Calculated properties

Within WC, hexagonal Ga2 Mg6 Zn1 (P-62m) is found to have a calculated band gap of 0.00 eV.
Pd3Tl2SeS (R3m) was studied in HSE06 hybrid DFT, where its C33 equals 76.62 GPa, its C44 equals 16.53 GPa, its ν_VRH equals 0.411, its speed of sound (longitudinal, polycrystalline) equals 2.683 km/s, its speed of sound (shear waves, polycrystal) equals 1.040 km/s and its ΘD (elastic) equals 128.0 K.
orthorhombic Al1 Nb3 Ni2 Ru6 (Immm) was studied in r2SCAN+rVV10, where its electronic DOS in a window of about ±0.4 eV centered on the Fermi energy equals 1.032 states/eV per atom.
tetragonal Cl2 F1 Ge1 (I4/mmm) was studied in HSE06 hybrid DFT, where its mass per unit volume equals 2.767 g/cm³, its mean nearest-neighbor separation equals 2.104 Å, its unit cell dimension a equals 6.968 Å, its lattice parameter c equals 8.035 Å and its mean distance d_avg of the 2 nearest atoms from the Ge site equals 2.009 Å.
trigonal Ga2 In1 Pt2 Sc1 (P-3m1) (at 2.5 GPa) was studied in DFT (PBEsol), where its calculated band gap equals 0.00 eV.
Within r2SCAN+rVV10, monoclinic Ge1 Se3 (P21/m) (-0.8% isotropic strain within the (001) plane) is found to have a longest Ge–neighbour distance in the first coordination sphere of 3.005 Å.
Within PET-OMat-S (machine-learned potential), orthorhombic Fe2 In2 Sb1 Te3 (Imm2) is found to have a volume per atom of 25.8 Å^3/atom.
Within DFT (PBEsol), rhombohedral Mn2 Ni3 (R-3m) (-2.4% isotropic strain within the (10-10) plane) is found to have a lattice parameter c of 29.32 Å, a mass per unit volume of 9.465 g/cm³, a mean nearest-neighbor separation of 2.369 Å, a shortest Mn–X distance (X in the first shell) of 2.351 Å, a longest Mn–neighbour distance in the first coordination sphere of 2.463 Å and an out-of-plane strain ε⊥ for the (10-10) orientation of 2.032 %.
tetragonal Br2 Ca3 Cl1 P1 (P4/mmm) was studied in SevenNet-0+D3(BJ) (machine-learned potential) (remark: without LO-TO splitting), where its highest optical phonon frequency at Γ equals 256 cm⁻¹.
Within HISS, cubic Co2 Ge1 Mn1 (Fm-3m) (-1% isotropic strain within the (111) plane) (remark: doubtful) is found to have an E_strain of 1.708 meV/atom and a half-trace of the in-plane stress tensor (compression negative) of -1.918 GPa.
Within DFT (PBEsol), Mg2Mn2S3Se (Cm) (+3% uniaxial strain along [001], other dimensions held) is found to have an electron band mass of 1.47 mₑ.
Within BEEF-vdW, monoclinic Ni1 O4 Pb1 Rb2 (P2/m) is found to have a calculated band gap of 0.60 eV.
trigonal Cs1 F6 Ga1 Hg1 (P312) (strained +4.5% in shear between [11-20] and [1-100]) was studied in HSE06+BSE, where its electron–hole binding energy of the lowest direct excitonic state equals 2.057 eV, its lowest dipole-allowed exciton energy equals 3.756 eV and its index of refraction at 589 nm (excitons included) equals 1.570.
tetragonal F4 La2 Sr1 Te2 (I4/mmm) (ε_[001] = +1%, uniaxial) was studied in DFT (PBEsol), where its calculated band gap equals 0.58 eV.
Within DFT (PBEsol), rhombohedral Ag3 Mn3 S8 V1 (R-3m) (+1.5% isotropic strain within the (0001) plane) is found to have an electronic DOS in a window of about ±0.4 eV centered on the Fermi energy of 0.559 states/eV per atom, a spin polarization near the Fermi level of 18.90 %, a max. atomic spin moment ms of 3.309 Bohr magnetons, an E_strain of 1.321 meV/atom and a half-trace of the in-plane stress tensor (compression negative) of 0.775 GPa.
Within r2SCAN meta-GGA, orthorhombic Bi2 Fr9 Sb1 (Immm) (-0.75% isotropic strain within the (010) plane) is found to have a calculated direct band gap of 0.504 eV.
Within DFT (PBEsol), V2TaC2 (C2/c) (on the lattice of Zr2TaC2) is found to have a total magnetic moment per atom of 0.11 μB/atom.
monoclinic C14H14Cl2N2O4Pt (C2/c) (at 6 GPa) was studied in rVV10, where its volume per atom equals 8.7 Å^3/atom. Experiment gives C14H14Cl2N2O4Pt (C2/c) at ambient pressure a volume of 10.99 Å³/atom (150 K, diffraction).
In4AgAl3 (P4/mmm) was studied in AM05, where its electronic DOS in a window of about ±0.2 eV centered on the Fermi energy equals 0.389 states/eV per atom.
Within MS0, Nb3In (Pm-3n) (+2% biaxial strain in the (001) plane) is found to have a volume per atom of 18.9 Å^3/atom. Experimentally, unstrained Nb3In (Pm-3n) has a volume of 18.64 Å³/atom (diffraction).
Within DFT (PBEsol), monoclinic Bi1 Pd8 Sn2 (C2/m) is found to have a volume per atom of 16.5 Å^3/atom.
Within DFT (PBEsol), tetragonal Cu2 Mn1 Zn1 (P4/mmm) (-1% isotropic strain within the (001) plane) is found to have a total magnetic moment per atom of 0.00 μB/atom.
tetragonal B5 N2 P1 Sb2 (I-4m2) was studied in SCAN (remark: doubtful: it includes the strain energy of another functional's geometry), where its formation energy equals 0.37 eV atom⁻¹.
Within r2SCAN+D3(BJ), hexagonal HgO (-0.75% isotropic strain within the (10-10) plane) (remark: doubtful) is found to have a direction-averaged hole mass mh (harmonic mean) of 1.497 mₑ.
stannite-type Cu2HgSnTe4 was studied in SOGGA, where its volume per atom equals 29.1 Å^3/atom.
Within HLE17, Pb2CPNIBr (Pm) is found to have a calculated band gap of 2.40 eV.
Within r2SCAN+rVV10, trigonal Sb4 Se7 Si1 (P-3m1) (using the SiSb4Te7 cell parameters) is found to have a C11 of 50.98 GPa, a C12 of 5.97 GPa, a C13 of -5.49 GPa, a C33 of -7.81 GPa and a C44 of 2.47 GPa.
tetragonal Bi1 Cr1 Pt6 (P4/mmm) was studied in MACE-MPA-0 (machine-learned potential) (remark: without LO-TO splitting), where its highest optical phonon frequency at Γ equals 195 cm⁻¹.
hexagonal Al1 Mg2 Pd1 (P63/mmc) was studied in PET-OMat-S (machine-learned potential), where its formation energy equals -0.50 eV atom⁻¹.
Within DFT (PBEsol), monoclinic Al2 Ni1 W3 (C2) (at 8 GPa) is found to have a unit cell dimension a of 4.767 Å, a length of lattice vector b of 8.141 Å, a lattice parameter c of 4.672 Å, a mass per unit volume of 13.13 g/cm³, a mean nearest-neighbor separation of 2.637 Å and a mean distance d_avg of the 12 nearest atoms from the Al site of 2.708 Å.
Within SCAN, monoclinic B1 C1 W4 (P2/c) (+1.5% isotropic strain within the (100) plane) is found to have an electronic DOS in a window of about ±0.4 eV centered on the Fermi energy of 0.419 states/eV per atom.
Within HISS, SrRh2SiGe (P4/nmm) (remark: without LO-TO splitting) is found to have a highest optical phonon frequency at Γ of 387 cm⁻¹.